Comparing methods with experiment: lattice constant a

SrSi2 (P4332)
- calculated, GGA-PBEsol: 6.489 Å
- calculated, GGA-PBE: 6.561 Å
- calculated, r2SCAN meta-GGA: 6.54 Å
- expt.: 6.535 Å (diffraction)
- expt.: 6.54 Å (SrSi2 type)
- expt.: 6.536 Å (single crystal, 295 K, single-crystal X-ray diffraction)

RbTmS2 (R-3m)
- calculated, GGA-PBEsol: 4.002 Å
- expt.: 4.02 Å (293 K, diffraction)

Ti2CdC MAX phase
- calculated, r2SCAN meta-GGA: 3.091 Å
- expt.: 3.1 Å (MAX phase)
- expt.: 3.099 Å (H phase)

SmSeF (P4/nmm)
- calculated, GGA-PBEsol: 3.946 Å
- expt.: 3.97 Å (PbFCl type)